Calculated properties

Within HSE06+D3(BJ), ZrTiVTe6 [No. 8] (remark: not the ground state) is found to have an E_form of -0.8 eV atom⁻¹.
body-centered cubic Ag was studied in MACE-MPA-0 (machine-learned potential), where its volume per atom equals 18 Å³ per atom. In experiments on Ag (Fm-3m), the volume is 16.87 Å³/atom (diffraction).
ZnIr2Ge [No. 225] was studied in DFT-r2SCAN, where its E_form equals -0.2 eV atom⁻¹.
Within SevenNet-0 (machine-learned potential), HfPdCuIn [No. 216] is found to have an elastic stiffness c11 of 143.6 GPa, an elastic stiffness c12 of 150.1 GPa and an elastic stiffness c44 of 33.83 GPa.
Within DFT-PBEsol, In2BP2As [No. 119] is found to have a volume per atom of 21 Å³ per atom.
Within DFT-PBEsol, TaW5Nb [No. 42] is found to have a lowest zone-centre optic mode frequency (negative when imaginary) of 51.44 cm-1.
MgAgZn2Se4 [No. 5] was studied in DFT (LDA), where its DOS within ~0.4 eV of E_F equals 0.551 states/eV per atom.
Within rSCAN, TlIrCrO6 [No. 149] (remark: doubtful) is found to have a computed band gap of 0.0 eV.
Within MACE-MPA-0 (machine-learned potential), PdSe [No. 194] is found to have a bulk modulus B of 113 GPa.
Within mBJ, perovskite CdTiO3 [No. 62] is found to have a median optical excitation energy of 6.174 eV.
CoVO4 [No. 65] (-2% biaxial strain in the (100) plane) was studied in MS2, where its DOS within ~0.2 eV of E_F equals 0.285 states/eV per atom.
Within PET-OMAD-S+D3(BJ) (machine-learned potential), delafossite CuAlO2 [R-3m] (+3% uniaxial strain along [1-100]) is found to have a ΔE vs. the undeformed cell of 7.179 meV atom⁻¹ and a σ_uniaxial (tensile > 0) of 7.729 GPa.
Within PBEsol+DMFT, Ta2TiSiC4 [No. 156] (P3m1 order with 40% unlike pairs) is found to have a computed band gap of 0.0 eV.
MnCoGe [No. 107] was studied in DFT-PBEsol, where its magnetization M equals 1.0 μB per atom. Measurements on MnCoGe (orthorhombic TiNiSi-type, Pnma) find a saturation moment per atom of 1.287 μB (literature measurement).
Y2OS2 [No. 129] (on the lattice of Bi2OS2) was studied in HSE06+D3(BJ), where its bulk modulus B equals 70 GPa.
ordered AgIn0.5Ga0.5S2 [No. 121] was studied in LDA (VWN), where its computed smallest direct gap equals 0.247 eV.
Ti2Mo5 [No. 139] was studied in DFT-r2SCAN, where its bulk modulus B equals 212 GPa.
RbTe [No. 189] (at 2 GPa) was studied in DFT-PBEsol (remark: doubtful: the gap is so narrow that the bands may be inverted), where its conduction-band effective mass equals 0.17 m₀.
Within DFT-r2SCAN, Sn4As3P [Pm-3m] (remark: doubtful) is found to have a DOS within ~0.2 eV of E_F of 0.265 states/eV per atom.
Within SCAN+rVV10, MoTiSe4 [No. 12] (on the lattice of HfTiSe4) is found to have a computed band gap of 0.0 eV.
VAlF5 [No. 71] was studied in DFT-PBEsol, where its maximum site-projected spin moment equals 2.582 μ_B.
TiCu2Al [No. 225] was studied in MS2, where its computed band gap equals 0.0 eV.
Within DFT (LDA), Cu3Bi3Te5Se [No. 8] (remark: doubtful: the cells may differ in a second way, such as a distortion that only some of them made, so their differences needn't come from the stated change) is found to have a computed smallest direct gap of 0.209 eV.
Within DFT-HSE06, Mg3Y3AuSi2 [P-62m] (remark: doubtful: it includes the strain energy of another functional's geometry) is found to have an E_form of -0.8 eV atom⁻¹.
Fe5Si [P4/mmm] was studied in MS1, where its DOS within ~0.2 eV of E_F equals 0.553 states/eV per atom, its spin polarisation of the electronic states near the Fermi level equals -32.82 % and its maximum site-projected spin moment equals 2.599 μ_B.
Within revTPSS, Mg2SnTe4 [I-42m] is found to have a reciprocal of the direction-averaged inverse hole effective mass of 0.476 m₀.
NaCdF3 [R3c] (+2% uniaxial strain along [11-20], other dimensions held) was studied in DD-PBE0, where its computed smallest direct gap equals 8.294 eV and its median optical excitation energy equals 17.96 eV.
Within PBEsol+D3(BJ), BaTlO6I [No. 149] (remark: doubtful: it includes the strain energy of another functional's geometry) is found to have an E_form of -1.1 eV atom⁻¹.
ordered Ir2Te1.25S1.75 [No. 1] (+1.2% biaxial strain in the (001) plane) was studied in DFT-r2SCAN, where its median optical excitation energy equals 2.296 eV, its ΔE vs. the undeformed cell equals 5.131 meV atom⁻¹ and its avg. in-plane stress (+ = tension) equals 3.623 GPa.
ordered BaZn0.5Cd0.5 [No. 44] was studied in DFT-PBEsol, where its E_form equals -0.2 eV atom⁻¹.
Ta2NbW5 [No. 42] was studied in HSE12s+SOC, where its DOS within ~0.4 eV of E_F equals 0.461 states/eV per atom.
Within MS1, Cs2MnI6 [No. 225] is found to have a maximum site-projected spin moment of 3.368 μ_B.